Calculated properties

Within TM, Zr2Pd (Fmmm) is found to have a volume per atom of 19.8 Å³ per atom. In the lab, Zr2Pd (I4/mmm) shows a volume of 19.87 Å³/atom (diffraction).
yttrium hafnate (Y2Hf2O7) (#12) was studied in r²SCAN+D3(BJ)-ATM, where its volume per atom equals 16.1 Å³ per atom.